Relaxed structures from a DFT study of interstitial C in YF3 (Pnma)

They can include metastable forms and reference structures, such as a clean host or a free molecule. Learned potentials proposed many of the starting structures, and made any amorphous part.

A periodic cell (CF72Y24, charge +4), relaxed in HSE06 with forces of up to 0.12 eV/Å left:
97
Lattice="6.3732 -6.8609 4.3766 -6.3732 -6.8609 -4.3766 6.3732 0 -8.7532" pbc="T T T"
F 2.136 -6.29 -11.457
Y 2.425 -8.26 -10.701
F 0.971 -7.418 -9.245
F 3.077 -5.165 -9.138
Y 5.494 -8.667 -9.02
Y 5.574 -1.74 -8.974
Y 0.846 -5.14 -8.487
F 3.263 -8.599 -8.415
F 5.177 -10.814 -8.279
F 3.471 -1.965 -8.303
F -1.05 -6.396 -8.221
F 5.465 -6.453 -8.144
F 5.51 -4.005 -8.132
F 8.472 -6.334 -7.24
F 2.099 -11.087 -7.069
F 8.501 -10.652 -7.137
F 2.112 -6.458 -7.124
F 2.148 -3.911 -7.066
F 6.483 -8.659 -6.964
Y 3.957 -5.202 -6.96
F 6.686 -1.794 -6.988
F 0.201 -8.61 -6.917
F 8.084 -3.913 -6.939
Y 4.19 -12.065 -6.598
Y 2.349 -8.571 -6.256
Y 8.707 -8.575 -6.324
Y 2.519 -1.839 -6.288
F 6.341 -11.961 -6.18
F -0.116 -5.111 -6.246
F 4.183 -9.866 -6.094
F -2.126 -7.312 -6.1
F 4.244 -7.283 -6.099
F 4.365 -3.138 -5.936
F 4.376 -0.552 -5.926
F 6.597 -4.954 -5.81
C 7.697 -4.283 -5.725
F 8.636 -4.997 -5.15
F 7.347 -7.26 -4.962
F 7.55 -3.187 -5.008
F 1.001 -2.864 -5.002
F 1.074 -9.869 -4.912
F 7.466 -9.834 -4.881
F -5.321 -7.282 -4.885
F 1.057 -7.289 -4.89
F -3.35 -5.119 -4.779
F 3.011 -5.135 -4.785
F 3.096 -11.981 -4.67
Y 5.511 -8.639 -4.745
Y -0.845 -8.552 -4.645
Y 5.415 -1.738 -4.393
Y 0.804 -5.124 -4.218
Y 0.9 -11.916 -3.983
F -3.056 -8.565 -3.975
F 3.306 -8.562 -4.048
F -1.072 -3.829 -3.968
F 3.237 -1.753 -4.014
F 5.337 -10.718 -3.902
F 5.129 -6.504 -3.854
F -1.094 -6.392 -3.94
F -1.031 -10.68 -3.806
F 11.721 -6.453 -3.773
F 5.559 -3.989 -3.737
F 9.073 -6.657 -3.063
Y 7.074 -5.945 -3.097
F 2.039 -3.827 -2.763
F 2.129 -13.294 -2.735
F 2.177 -10.704 -2.661
F 6.663 -8.278 -2.727
F 0.093 -8.608 -2.592
F 2.014 -6.332 -2.614
Y 3.895 -5.059 -2.562
Y -2.376 -5.026 -2.578
F 0.15 -1.691 -2.608
Y 4.055 -11.99 -2.422
Y 2.341 -8.572 -1.979
F -0.224 -5.1 -1.996
Y 2.309 -1.68 -1.903
F -0.155 -12.013 -1.827
F -2.455 -10.004 -1.717
F 4.289 -9.771 -1.743
F -2.09 -2.96 -1.687
F 4.209 -2.945 -1.747
F -2.05 -7.23 -1.647
F 4.167 -7.216 -1.622
F 5.913 -5.117 -1.51
F 7.589 -6.917 -0.966
F 0.976 -9.894 -0.562
F 1.023 -7.424 -0.569
F 1.091 -3.036 -0.539
Y 5.492 -8.568 -0.279
F 3.087 -4.986 -0.349
Y 0.861 -5.285 -0.198
Y 0.805 -11.978 0.234
F 3.345 -8.553 0.402
F 5.471 -6.496 0.555
Y 4.142 -5.25 1.708
F 4.121 -7.191 2.822

A periodic cell (CF72Y24, charge +3, net moment 1 μB), relaxed in HSE06 with forces of up to 0.21 eV/Å left:
97
Lattice="6.3732 -6.8609 4.3766 -6.3732 -6.8609 -4.3766 6.3732 0 -8.7532" pbc="T T T"
F 2.137 -6.292 -11.463
Y 2.455 -8.244 -10.686
F 0.996 -7.368 -9.264
F 3.038 -5.18 -9.145
Y 5.519 -8.635 -9.018
Y 5.533 -1.74 -8.977
Y 0.809 -5.128 -8.495
F 3.287 -8.535 -8.417
F 5.258 -10.758 -8.272
F -1.071 -6.409 -8.233
F 5.429 -3.965 -8.231
F 5.469 -6.42 -8.146
F 8.441 -6.303 -7.174
F 2.14 -10.797 -7.096
F 8.482 -10.662 -7.135
F 2.09 -6.446 -7.115
F 2.122 -3.894 -7.107
F 0.209 -8.617 -6.997
F 6.504 -8.608 -6.972
Y 3.92 -5.19 -6.972
F 8.176 -3.845 -7.034
F 6.642 -1.805 -6.924
Y 4.118 -12.024 -6.73
Y 2.351 -8.583 -6.257
Y 8.704 -8.564 -6.332
F 6.271 -11.989 -6.186
F -0.137 -5.144 -6.241
Y 2.396 -1.816 -6.239
F 4.234 -9.85 -6.073
F -2.126 -7.347 -6.081
F 4.245 -7.265 -6.081
F 6.453 -4.769 -6.093
F 4.303 -3.107 -5.999
F 4.337 -0.517 -6
C 7.64 -4.25 -5.9
F 7.582 -3.204 -5.076
F 1.032 -9.897 -4.924
F 7.431 -9.834 -4.909
F -5.325 -7.313 -4.854
F 1.043 -7.324 -4.901
F 7.375 -7.245 -4.949
F 1.023 -3.012 -4.947
F 3.036 -5.154 -4.78
F 9.312 -5.214 -4.8
F -3.348 -5.119 -4.773
F 3.047 -12.019 -4.741
Y 5.519 -8.613 -4.671
Y -0.848 -8.597 -4.635
Y 5.436 -1.689 -4.52
Y 0.817 -5.157 -4.206
Y 0.86 -12.026 -4.025
F -3.063 -8.578 -3.965
F 3.311 -8.561 -4.035
F 3.293 -1.775 -3.997
F 5.309 -10.726 -3.883
F 9.745 -8.629 -3.921
F 5.24 -6.451 -3.861
F -1.095 -6.411 -3.936
F -1.074 -3.83 -3.94
F -1.046 -10.75 -3.804
F 11.693 -6.435 -3.821
F 5.538 -3.924 -3.815
Y 7.198 -5.506 -3.593
F 2.146 -13.29 -2.68
F 2.15 -10.734 -2.713
F 2.086 -3.877 -2.718
F 0.095 -8.607 -2.584
F 6.588 -8.447 -2.639
F 8.703 -6.546 -2.583
F 2.048 -6.369 -2.635
Y -2.373 -5.025 -2.583
F 0.129 -1.723 -2.555
Y 3.955 -5.125 -2.505
Y 4.032 -12.008 -2.432
Y 2.347 -8.611 -1.969
F -0.204 -5.122 -2.002
Y 2.314 -1.704 -1.913
F -0.137 -12.046 -1.801
F -2.36 -9.883 -1.708
F 4.256 -9.815 -1.716
F 4.179 -7.252 -1.659
F 6.167 -5.263 -1.686
F 4.239 -3.009 -1.703
F -2.04 -7.184 -1.643
F -2.145 -2.994 -1.64
F 1.004 -9.892 -0.573
F 1.042 -7.407 -0.571
F 7.443 -7.306 -0.51
F 1.084 -3.033 -0.532
Y 5.533 -8.551 -0.289
F 3.079 -5.036 -0.345
Y 0.881 -5.27 -0.201
Y 0.817 -11.986 0.236
F 3.329 -8.561 0.389
F 5.331 -6.458 0.56
Y 4.108 -5.238 1.925
F 4.192 -7.306 2.747

A periodic cell (CF72Y24, charge +2), relaxed in HSE06 with forces of up to 0.21 eV/Å left:
97
Lattice="6.3732 -6.8609 4.3766 -6.3732 -6.8609 -4.3766 6.3732 0 -8.7532" pbc="T T T"
F 1.893 -6.452 -11.452
Y 2.33 -8.609 -10.658
F 1.053 -7.279 -9.197
Y 5.539 -8.569 -9.027
F 2.915 -5.146 -8.973
Y 5.539 -1.723 -9.027
Y 0.692 -5.145 -8.421
F 3.344 -8.542 -8.338
F 5.397 -6.395 -8.328
F 5.397 -3.897 -8.328
F 5.331 -10.724 -8.221
F -1.12 -6.451 -8.173
F 2.153 -10.727 -7.096
F 8.266 -10.7 -7.076
F 8.565 -6.425 -7.105
F 8.565 -3.866 -7.105
F 6.544 -8.539 -6.985
F 6.544 -1.752 -6.985
F 0.155 -8.577 -6.943
Y 4.184 -5.145 -6.937
Y 4.032 -12.007 -6.806
F 2.117 -6.346 -6.846
F 2.117 -3.946 -6.846
Y 2.368 -8.622 -6.299
Y 8.704 -8.545 -6.281
Y 2.367 -1.671 -6.298
F -0.223 -5.146 -6.203
F 6.322 -5.146 -6.239
F 6.142 -12.006 -6.062
F 4.294 -7.303 -6.097
F 4.294 -2.988 -6.096
F 4.254 -9.858 -6.034
F 4.253 -0.433 -6.034
F -2.161 -7.267 -5.934
F 1.061 -9.864 -4.897
F 0.936 -7.321 -4.895
F 7.45 -7.293 -4.923
F 0.936 -2.971 -4.895
F 7.45 -2.999 -4.922
F 7.427 -9.873 -4.82
Y 1.517 -5.145 -4.815
F 3.628 -5.146 -4.814
F 9.432 -5.146 -4.776
F 3.033 -12.007 -4.749
Y -0.858 -8.661 -4.684
F -3.395 -5.146 -4.661
Y 5.55 -8.567 -4.647
Y 5.549 -1.724 -4.648
Y 0.854 -12.008 -4.126
Y 7.251 -5.146 -4.102
F 3.33 -8.573 -4.035
F 9.717 -8.611 -3.961
F 3.331 -1.718 -4.034
F -1.051 -10.737 -3.85
F -3.002 -8.546 -3.912
F 5.253 -10.702 -3.797
F 5.433 -6.468 -3.776
F 11.705 -6.429 -3.845
F 5.434 -3.824 -3.775
F -1.164 -6.213 -3.635
F -1.165 -4.078 -3.636
C -0.301 -5.145 -3.335
F 2.273 -6.398 -2.941
F 2.273 -3.894 -2.94
F 2.12 -13.298 -2.711
F 2.12 -10.715 -2.711
F 8.526 -6.425 -2.72
F 6.528 -8.575 -2.567
F 0.073 -8.494 -2.605
F 0.073 -1.798 -2.605
Y 3.95 -12.006 -2.44
Y 4.105 -5.146 -2.431
Y -2.823 -5.145 -2.285
Y 2.32 -8.54 -2.004
F -0.364 -5.145 -1.957
Y 2.319 -1.752 -2.005
F -0.141 -12.007 -1.844
F 6.262 -5.146 -1.758
F 4.198 -7.308 -1.656
F 4.198 -2.983 -1.656
F 4.213 -9.886 -1.558
F -2.12 -9.833 -1.635
F -2.277 -7.21 -1.613
F -2.277 -3.082 -1.613
F 1.026 -9.806 -0.591
F 1.09 -7.203 -0.644
F 1.09 -3.089 -0.644
F 1.026 -0.486 -0.591
F 7.435 -7.289 -0.521
F 3.061 -5.146 -0.418
Y 5.516 -8.491 -0.307
Y 0.757 -12.007 0.16
Y 0.96 -5.145 0.329
F 3.371 -8.607 0.465
F 5.322 -6.416 0.526
Y 4.058 -5.146 1.951
F 4.254 -7.319 2.743

A periodic cell (CF72Y24, charge +1, net moment 1 μB), relaxed in HSE06 with forces of up to 0.41 eV/Å left:
97
Lattice="6.3732 -6.8609 4.3766 -6.3732 -6.8609 -4.3766 6.3732 0 -8.7532" pbc="T T T"
F 1.964 -6.504 -11.484
Y 2.319 -8.629 -10.646
F 1.043 -7.314 -9.254
F 2.976 -5.215 -9.127
Y 5.541 -8.587 -9.031
Y 5.525 -1.737 -9.025
Y 0.777 -5.162 -8.488
F 3.329 -8.571 -8.376
F 5.35 -6.417 -8.295
F 5.314 -10.736 -8.232
F -1.087 -6.434 -8.241
F 5.381 -3.87 -8.206
F 2.144 -10.752 -7.109
F 8.403 -10.773 -7.109
F 8.548 -6.445 -7.084
F 8.534 -3.884 -7.074
F 0.161 -8.562 -6.981
F 6.539 -8.579 -6.985
F 2.088 -6.396 -6.974
F 2.102 -3.936 -6.987
F 6.522 -1.757 -6.97
Y 4.071 -5.168 -6.928
Y 4.022 -12.029 -6.824
Y 2.347 -8.637 -6.33
Y 8.722 -8.607 -6.286
Y 2.355 -1.705 -6.298
F 6.185 -12.019 -6.157
F -0.197 -5.171 -6.241
F 6.264 -5.191 -6.209
F 4.257 -7.337 -6.103
F 4.252 -0.449 -6.063
F 4.234 -9.88 -6.038
F -2.171 -7.287 -6.025
F 4.229 -3.018 -6.04
F 1.034 -9.873 -4.917
F 7.423 -9.882 -4.882
F 1.071 -7.403 -4.902
F 7.437 -7.32 -4.925
F 0.947 -2.993 -4.94
F 7.421 -3.027 -4.916
F 3.032 -12.009 -4.761
F 3.359 -5.233 -4.843
F 9.419 -5.164 -4.774
Y 5.535 -8.578 -4.658
F -3.375 -5.178 -4.728
Y -0.872 -8.546 -4.6
Y 1.236 -5.241 -4.574
Y 5.526 -1.734 -4.643
Y 0.84 -11.982 -4.112
Y 7.224 -5.175 -4.107
F 3.351 -8.578 -3.98
F 9.708 -8.594 -3.954
F 3.325 -1.64 -4.035
F -3.065 -8.561 -3.946
F 11.683 -6.44 -3.864
F -1.051 -10.717 -3.816
F 5.293 -10.717 -3.837
F 5.376 -6.455 -3.816
F -1.049 -6.372 -3.842
F 5.375 -3.864 -3.814
F -1.163 -3.831 -3.552
F 2.471 -3.796 -2.961
F 2.161 -6.364 -2.803
C 0.049 -4.242 -2.816
F 2.114 -13.276 -2.717
F 2.142 -10.706 -2.715
F 8.518 -6.442 -2.727
F 0.127 -8.558 -2.552
F 6.513 -8.563 -2.583
F 0.116 -1.657 -2.622
Y 3.987 -12.018 -2.484
Y -2.633 -5.302 -2.515
Y 4.097 -5.128 -2.416
Y 2.355 -1.739 -1.971
Y 2.338 -8.556 -1.946
F -0.147 -12.017 -1.818
F 6.267 -5.158 -1.785
F -2.204 -7.307 -1.673
F 4.203 -7.298 -1.666
F -0.472 -4.99 -1.726
F -2.134 -9.865 -1.642
F 4.247 -9.9 -1.561
F -2.256 -3.075 -1.568
F 4.282 -2.96 -1.6
F 1.055 -7.226 -0.587
F 1.076 -3.081 -0.61
F 1.024 -0.481 -0.564
F 1.044 -9.84 -0.549
F 7.425 -7.275 -0.543
F 3.025 -5.136 -0.393
Y 5.532 -8.473 -0.319
Y 0.765 -12.024 0.208
F 3.346 -8.582 0.414
Y 0.902 -5.163 0.392
F 5.304 -6.388 0.497
Y 4.052 -5.157 1.945
F 4.246 -7.334 2.719

A periodic cell (CF72Y24), relaxed in HSE06 with forces of up to 0.46 eV/Å left:
97
Lattice="6.3732 -6.8609 4.3766 -6.3732 -6.8609 -4.3766 6.3732 0 -8.7532" pbc="T T T"
F 2.172 -6.407 -11.458
Y 2.361 -8.567 -10.668
F 1.078 -7.288 -9.283
F 3.052 -5.147 -9.063
Y 5.548 -8.582 -9.007
Y 5.548 -1.711 -9.007
Y 0.879 -5.147 -8.447
Y 7.045 -12.008 -8.28
F 3.339 -8.583 -8.343
F -1.014 -6.444 -8.26
F 5.24 -10.712 -8.168
F 5.345 -6.422 -8.216
F 5.345 -3.871 -8.216
F 2.102 -10.72 -7.111
F 8.545 -10.747 -7.082
F 2.173 -6.434 -7.083
F 8.533 -6.432 -7.084
F 2.173 -3.859 -7.083
F 8.533 -3.861 -7.084
F 0.146 -8.562 -6.972
F 6.52 -8.603 -6.94
F 6.52 -1.69 -6.94
Y 3.939 -12.008 -6.825
Y 4.048 -5.147 -6.816
Y 2.35 -8.575 -6.301
Y 8.735 -8.586 -6.291
F -0.038 -5.147 -6.265
Y 2.35 -1.718 -6.301
F 6.24 -5.147 -6.167
F 6.185 -12.008 -6.148
F 4.201 -9.865 -6.006
F -2.148 -7.281 -6.001
F 4.257 -7.3 -6.032
F 4.257 -2.993 -6.032
F 4.201 -0.429 -6.006
F 1.028 -9.859 -4.94
F 7.452 -9.867 -4.907
F -5.351 -7.272 -4.861
F 1.079 -7.311 -4.928
F 7.42 -7.297 -4.921
F 1.08 -2.982 -4.928
F 7.42 -2.996 -4.921
F 2.994 -12.007 -4.827
F 3.067 -5.147 -4.768
F 9.395 -5.147 -4.753
Y 5.546 -8.567 -4.654
C -2.534 -5.147 -4.653
Y 5.546 -1.726 -4.654
Y -0.82 -8.581 -4.628
Y 0.823 -12.007 -4.099
Y 0.878 -5.146 -4.143
Y 7.193 -5.146 -4.111
F -3.017 -8.554 -3.959
F 3.363 -8.563 -3.965
F 9.712 -8.571 -3.967
F 3.363 -1.731 -3.965
F 5.36 -10.711 -3.884
F -1.042 -10.729 -3.812
F 5.327 -6.425 -3.833
F 11.614 -6.442 -3.792
F 5.327 -3.868 -3.833
F -0.885 -6.501 -3.703
F -0.885 -3.792 -3.703
F 2.152 -13.331 -2.818
F 2.153 -10.684 -2.817
F 2.155 -6.432 -2.729
F 8.475 -6.433 -2.734
F 2.155 -3.861 -2.729
Y 4.087 -12.008 -2.622
F 0.17 -8.626 -2.557
F 6.52 -8.592 -2.596
F 0.17 -1.667 -2.557
Y 4.027 -5.147 -2.435
Y -2.227 -5.147 -2.266
Y 2.349 -8.585 -1.916
Y 2.349 -1.708 -1.916
F 6.21 -5.147 -1.776
F -0.186 -12.008 -1.703
F -0.047 -5.147 -1.719
F -2.135 -9.857 -1.632
F 4.225 -9.873 -1.625
F -2.127 -7.317 -1.605
F 4.237 -7.302 -1.629
F -2.127 -2.976 -1.605
F 4.237 -2.991 -1.629
F 2.511 -12.009 -0.769
F 7.401 -7.295 -0.564
F 1.023 -9.883 -0.484
F 1.071 -7.318 -0.512
F 1.071 -2.975 -0.512
F 3.052 -5.147 -0.381
Y 5.552 -8.573 -0.252
Y 0.876 -5.147 0.302
F 3.356 -8.6 0.417
F 5.332 -6.425 0.565
Y 4.042 -5.146 1.957
F 4.239 -7.297 2.744

A periodic cell (CF72Y24), relaxed in HSE06 with forces of up to 0.28 eV/Å left:
97
Lattice="6.3732 -6.8609 4.3766 -6.3732 -6.8609 -4.3766 6.3732 0 -8.7532" pbc="T T T"
F 2.173 -6.401 -11.461
Y 2.36 -8.562 -10.67
F 1.077 -7.285 -9.285
F 3.056 -5.147 -9.066
Y 5.547 -8.578 -9.006
Y 5.547 -1.714 -9.006
Y 0.88 -5.147 -8.452
Y 7.032 -12.008 -8.276
F 3.339 -8.58 -8.344
F -1.015 -6.439 -8.265
F 5.233 -10.707 -8.17
F 5.349 -6.424 -8.209
F 5.349 -3.869 -8.209
F 8.546 -10.754 -7.084
F 2.102 -10.722 -7.11
F 2.172 -6.43 -7.085
F 8.534 -6.436 -7.085
F 2.172 -3.864 -7.085
F 8.534 -3.858 -7.085
F 0.152 -8.56 -6.978
F 6.52 -8.605 -6.941
F 6.52 -1.689 -6.941
Y 3.938 -12.008 -6.825
Y 4.051 -5.147 -6.814
Y 2.349 -8.575 -6.303
Y 8.733 -8.592 -6.294
F -0.061 -5.146 -6.254
Y 2.35 -1.718 -6.303
F 6.243 -5.146 -6.165
F 6.18 -12.007 -6.145
F 4.199 -9.865 -6.004
F -2.137 -7.291 -6.025
F 4.257 -7.3 -6.03
F 4.257 -2.993 -6.03
F 4.199 -0.428 -6.004
F 1.028 -9.86 -4.941
F 7.45 -9.869 -4.908
F -5.357 -7.274 -4.861
F 1.086 -7.309 -4.931
F 7.421 -7.298 -4.923
F 1.086 -2.984 -4.931
F 7.421 -2.996 -4.923
F 2.998 -12.007 -4.817
F 3.073 -5.146 -4.768
F 9.393 -5.147 -4.756
Y 5.546 -8.568 -4.653
Y 5.546 -1.725 -4.652
Y -0.816 -8.572 -4.628
C -2.6 -5.146 -4.646
Y 0.815 -12.007 -4.103
Y 0.889 -5.147 -4.143
Y 7.194 -5.147 -4.113
F 3.363 -8.561 -3.964
F 9.713 -8.574 -3.968
F -3.013 -8.548 -3.961
F 3.363 -1.732 -3.964
F 5.358 -10.715 -3.889
F -1.043 -10.728 -3.809
F 5.329 -6.427 -3.831
F 11.606 -6.447 -3.793
F 5.329 -3.866 -3.831
F -0.857 -6.5 -3.684
F -0.857 -3.793 -3.684
F 2.153 -13.329 -2.82
F 2.153 -10.686 -2.82
F 2.159 -6.431 -2.727
F 8.475 -6.432 -2.734
F 2.158 -3.862 -2.727
Y 4.081 -12.007 -2.634
F 0.173 -8.629 -2.557
F 6.525 -8.594 -2.601
F 0.174 -1.664 -2.558
Y 4.029 -5.147 -2.432
Y -2.218 -5.147 -2.263
Y 2.352 -8.585 -1.916
Y 2.352 -1.708 -1.916
F 6.21 -5.146 -1.775
F -0.193 -12.007 -1.699
F -0.048 -5.147 -1.704
F -2.135 -9.853 -1.633
F 4.236 -9.862 -1.648
F -2.125 -7.315 -1.606
F 4.24 -7.3 -1.625
F -2.125 -2.979 -1.606
F 4.24 -2.993 -1.625
F 2.464 -12.009 -0.781
F 7.401 -7.294 -0.564
F 1.016 -9.881 -0.484
F 1.073 -7.317 -0.51
F 1.073 -2.977 -0.51
F 3.053 -5.146 -0.379
Y 5.557 -8.581 -0.251
Y 0.879 -5.147 0.305
F 3.36 -8.606 0.415
F 5.331 -6.426 0.567
Y 4.04 -5.147 1.957
F 4.238 -7.301 2.744

A periodic cell (CF72Y24, charge -1, net moment 1 μB), relaxed in HSE06 with forces of up to 0.23 eV/Å left:
97
Lattice="6.3732 -6.8609 4.3766 -6.3732 -6.8609 -4.3766 6.3732 0 -8.7532" pbc="T T T"
F 2.15 -6.381 -11.508
Y 2.356 -8.531 -10.688
F 1.044 -7.224 -9.373
F 3.033 -5.103 -9.154
Y 5.539 -1.678 -9.055
Y 5.52 -8.532 -9.014
Y 0.83 -5.128 -8.486
F 3.338 -8.509 -8.356
F -1.092 -6.333 -8.295
F 5.336 -13.246 -8.233
F 5.322 -10.691 -8.227
F 5.304 -6.384 -8.223
F 5.323 -3.829 -8.238
F 2.369 -10.705 -7.187
F 8.51 -10.681 -7.093
F 2.132 -6.39 -7.109
F 8.515 -6.398 -7.117
F 2.095 -3.834 -7.12
F 8.515 -3.818 -7.13
F 6.522 -8.523 -6.96
F 6.537 -1.674 -7.025
F 0.234 -9.994 -6.895
C -0.005 -8.546 -6.95
Y 4.067 -11.971 -6.81
Y 4.011 -5.106 -6.824
Y 8.714 -8.524 -6.285
Y 2.306 -1.665 -6.327
F 6.261 -11.954 -6.196
Y 2.324 -8.528 -6.239
F -0.16 -5.155 -6.161
F 6.247 -5.121 -6.213
F 4.164 -2.939 -6.149
F 4.187 -0.378 -6.087
F 4.293 -9.815 -5.985
F -2.202 -7.215 -5.994
F 4.228 -7.243 -6.016
F 7.406 -2.968 -4.981
F 7.418 -9.811 -4.916
F -5.327 -7.25 -4.938
F 7.416 -7.24 -4.911
F 1.016 -2.962 -4.937
F 3.024 -11.948 -4.761
F 1.137 -7.22 -4.758
F -3.329 -5.087 -4.754
F 2.958 -5.14 -4.815
F 9.371 -5.148 -4.848
Y 5.5 -1.666 -4.766
F 1.172 -9.803 -4.716
Y -0.803 -8.511 -4.631
Y 5.542 -8.525 -4.642
Y 0.837 -11.969 -4.085
Y 0.829 -5.103 -4.094
Y 7.194 -5.046 -4.093
F 5.122 -3.958 -4.085
F -3.059 -8.535 -3.982
F 9.687 -8.52 -4.021
F 3.294 -1.676 -4.038
F -1.036 -10.691 -3.851
F 3.386 -8.527 -3.921
F 5.351 -10.678 -3.807
F -1.055 -6.371 -3.831
F 5.326 -6.406 -3.835
F -1.056 -3.817 -3.829
F 2.127 -3.819 -2.752
F 2.126 -13.25 -2.734
F 2.147 -6.353 -2.653
F 8.484 -6.359 -2.725
F 2.151 -10.722 -2.638
F 6.504 -8.523 -2.578
F 0.141 -1.685 -2.582
Y 4.03 -11.974 -2.454
F 0.144 -8.528 -2.514
Y -2.357 -5.101 -2.459
Y 4.02 -5.11 -2.462
Y 2.344 -8.539 -1.907
Y 2.364 -1.678 -1.938
F -0.154 -11.956 -1.795
F -0.16 -5.106 -1.787
F -2.147 -9.819 -1.653
F -2.144 -7.25 -1.659
F 6.168 -5.279 -1.735
F -2.146 -2.955 -1.658
F 4.243 -9.82 -1.635
F 4.219 -7.265 -1.628
F 4.172 -2.986 -1.634
F 1.045 -2.963 -0.561
F 1.046 -9.811 -0.506
F 1.04 -7.255 -0.512
F 7.421 -7.273 -0.518
F 3.04 -5.113 -0.381
Y 5.527 -8.531 -0.265
Y 0.847 -11.961 0.256
Y 0.83 -5.108 0.275
F 3.326 -8.544 0.403
F 5.327 -6.401 0.566
Y 4.011 -5.104 1.903
F 4.239 -7.26 2.71

A periodic cell (CF72Y24, charge -2), relaxed in HSE06 with forces of up to 0.18 eV/Å left:
97
Lattice="6.3732 -6.8609 4.3766 -6.3732 -6.8609 -4.3766 6.3732 0 -8.7532" pbc="T T T"
F 2.082 -6.523 -11.463
Y 2.327 -8.576 -10.661
F 1.003 -7.284 -9.289
F 3.077 -5.211 -9.072
Y 5.436 -1.675 -9.077
Y 5.578 -8.619 -9.008
Y 0.837 -5.115 -8.538
F 3.246 -8.563 -8.371
F 5.078 -10.763 -8.202
F -1.047 -6.392 -8.199
F 5.299 -6.383 -8.2
F 5.268 -3.821 -8.231
F 8.405 -6.421 -7.175
F 2.083 -10.739 -7.125
F 2.057 -6.398 -7.106
F 8.48 -3.851 -7.109
F 2.103 -3.84 -7.132
F 0.144 -8.589 -6.98
F 6.468 -1.713 -6.951
Y 3.975 -5.137 -6.866
Y 3.938 -12.013 -6.805
F 8.488 -11.009 -6.791
F 6.172 -8.431 -6.77
Y 8.454 -8.688 -6.651
Y 2.32 -8.567 -6.307
Y 2.357 -1.709 -6.294
F 6.131 -11.992 -6.165
F 6.169 -5.101 -6.175
F -2.068 -7.359 -6.087
F -0.153 -5.131 -6.14
F 4.136 -9.871 -5.976
F 4.104 -7.232 -5.985
F 4.208 -3.007 -5.983
F 4.201 -0.414 -5.965
F 1.019 -9.872 -4.942
F 7.352 -9.821 -4.934
F 1.048 -7.299 -4.944
F 7.386 -7.286 -4.93
F 1.07 -2.99 -4.92
F 7.378 -2.995 -4.926
F 2.995 -12.024 -4.766
F 3.009 -5.082 -4.793
F 9.309 -5.149 -4.829
F -3.024 -5.544 -4.669
Y -0.832 -8.584 -4.635
Y 5.465 -8.55 -4.611
Y 5.513 -1.706 -4.636
Y 0.829 -11.985 -4.07
Y 7.178 -5.169 -4.145
Y 0.847 -5.125 -4.102
F -3.05 -8.566 -4.005
F 3.295 -8.566 -3.979
F 5.289 -6.397 -3.853
F -1.057 -3.862 -3.886
F 3.323 -1.712 -3.946
F -1.071 -10.732 -3.844
F 5.324 -10.733 -3.838
F 9.778 -8.573 -3.832
F -0.908 -6.484 -3.751
F 11.608 -6.417 -3.82
F 5.315 -3.855 -3.816
F 2.147 -10.716 -2.765
F 2.171 -6.384 -2.778
F 2.158 -13.261 -2.676
F 8.476 -6.432 -2.734
F 2.129 -3.833 -2.698
F 0.158 -8.628 -2.629
F 6.541 -8.532 -2.571
F 0.156 -1.714 -2.615
Y -2.34 -5.207 -2.472
Y 4.043 -11.989 -2.385
Y 4.016 -5.125 -2.437
Y 2.337 -1.675 -1.866
F -0.186 -11.964 -1.777
Y 2.282 -8.541 -1.805
F 6.209 -5.158 -1.773
F -0.187 -4.99 -1.812
F -2.174 -9.867 -1.677
F 4.327 -9.8 -1.726
F -2.14 -7.316 -1.661
F 4.259 -7.238 -1.673
F -2.238 -2.966 -1.707
F 4.224 -3.003 -1.633
F 0.935 -7.018 -0.731
F 0.963 -0.409 -0.567
F 7.457 -7.269 -0.514
F 1.015 -2.943 -0.52
F 2.362 -10.401 -0.384
F 3.035 -5.118 -0.38
Y 5.576 -8.549 -0.309
C 1.152 -9.594 0.01
Y 0.774 -5.074 0.256
Y 0.71 -11.897 0.361
F 3.528 -8.377 0.403
F 5.359 -6.405 0.555
Y 3.976 -5.177 1.914
F 4.141 -7.263 2.724
